First-principles data

At the PBEsol level, AuSb₄ [Ccce] shows a ΔH_f of 0.08 eV/atom. At the AM05 level, Mo3CrN4 [C2/m] shows a magnetization M of 0.00 Bohr magnetons per atom. According to rVV10, a 2D slab of Ge₂MoCrTe₆ (ε_yy = +2%, other strain components zero, y in-plane and ⊥ shortest lattice vector) has a highest spin moment of any atom of 3.159 μ_B. According to PBEsol, Sc₃AlO₆ [R3] has a cell volume per atom of 10.7 Å³ per atom. When SiSe2 (Ibam) is measured, the highest zone-centre phonon is 515 cm⁻¹ (bulk chain structure of edge-sharing tetrahedra, Raman). According to rev-vdW-DF2, orthorhombic SiSe2 [Ibam] (remark: without LO-TO splitting) has a highest Γ-point phonon frequency of 484 cm^-1. According to r2SCAN, BaPbZr₂O₆ [Pmm2] has an effective mass of electrons of 0.70 m0. At the PET-MAD-S 1.6 (machine-learned potential) level, TiTa₂Nb₃N₆ [P3m1] shows a single-crystal elastic constant C44 of 203.9 GPa, a Voigt-Reuss-Hill Poisson ratio ν_VRH of 0.174, an aggregate compressional wave velocity V_P of 7.424 km/s, a transverse sound velocity v_t of the polycrystalline aggregate of 4.662 km/s and a Θ_D (elastic) of 694.1 K. At the PBEsol level, ordered Ga₀.₅Al₀.₅As [Pmn2₁] shows a cell volume per atom of 22.8 Å³ per atom. At the PBEsol level, ordered MnSe₀.₅Te₀.₅ [P3m1] (remark: not the ground state) shows a ⟨v_F⟩ of 1.641 10⁵ m/s and a highest spin moment of any atom of 4.234 μ_B. At the PBEsol level, In₃Al₂AsSb₄ [R3m] shows a cell parameter a of 4.442 Å, a unit-cell parameter c of 54.58 Å, a density ρ of 5.128 g/cm³ and a mean nearest-neighbour (NN) spacing of 2.693 Å. At the PBE+D3(BJ) level, NbMoS4 [P-6m2] (+3% biaxial strain in the (0001) plane) shows a cell parameter a of 3.323 Å, a unit-cell parameter c of 11.89 Å, a density ρ of 4.633 g/cm³, a mean nearest-neighbour (NN) spacing of 2.456 Å, a smallest first-neighbour distance of molybdenum of 2.441 Å and a longest center-to-vertex distance in the Mo coordination polyhedron of 2.441 Å. According to Stillinger-Weber (force field), a sheet of WMoTe4 (+0.8% biaxial strain in its plane) has a lowest zone-centre optic mode frequency (negative when imaginary) of 87.66 cm^-1. At the PBEsol level, Hf₄CN₃ [Pm-3m] ((001) biaxial strain, ε = -0.5%) shows a cell volume per atom of 11.6 Å³ per atom. At the PBEsol level, Pb3SnSTe3 [P4/mmm] shows a cell volume per atom of 31.0 Å³ per atom. At the r²SCAN+rVV10 level, SnPBr [P3m1] (at 0.5 GPa) shows a lowest zone-centre optic mode frequency (negative when imaginary) of 16.38 cm^-1. At the LDA level, Cr₂Tl [I4/mmm] (+1.5% uniaxial deformation along [001]) (remark: without LO-TO splitting) shows a highest Γ-point phonon frequency of 344 cm^-1. Experimentally, unstrained MnTiO3 (R3c) has an ordered moment of 3.9 μB (for Mn, at 2 K, by neutron diffraction). At the LDA level, MnTiO3 [R3c] (+3% biaxial strain in the (0001) plane) shows a highest spin moment of any atom of 4.644 μ_B. According to PBE+D3(BJ), NbW₃S₈ [P-6m2] has a density ρ of 7.064 g/cm³, a mean nearest-neighbour (NN) spacing of 2.421 Å, a cell parameter a of 3.188 Å, a unit-cell parameter c of 24.07 Å and an average distance from the W site to its 6 nearest neighbors of 2.414 Å. As measured, MgTe (β, wurtzite, P63mc) at ambient pressure has a band gap of 3.49 eV (direct). According to PBEsol, wurtzite MgTe (at 3 GPa) has a computed band gap of 2.71 eV. At the PBEsol level, Pb₂SnHgTe₄ [P4/mmm] shows a single-crystal elastic constant C33 of 90.08 GPa and a single-crystal elastic constant C44 of 8.64 GPa. As measured, Sn (α) has a band gap of 0.0 eV (300 K, direct). At the WC level, body-centered cubic Sn shows a computed band gap of 0.00 eV. At the TPSS level, Co₂HfGa₂ [I4/mmm] shows a computed band gap of 0.00 eV. As measured, unstrained WS2 (2H, P63/mmc) has a band gap of 1.4 eV (bulk, indirect). At the HSE06@PBE level, WS₂ [P6₃/mmc] ((0001)-plane biaxial strain: +1%, cell clamped out of plane) shows a computed band gap of 1.35 eV. In the lab, NiSi (Pnma) shows a highest zone-centre phonon of 398 cm⁻¹ (film, Raman scattering at room temperature). According to PBEsol, NiSi [Pmmn] ((100)-plane biaxial strain: +2.4%, cell clamped out of plane) (remark: without LO-TO splitting) has a highest Γ-point phonon frequency of 368 cm^-1.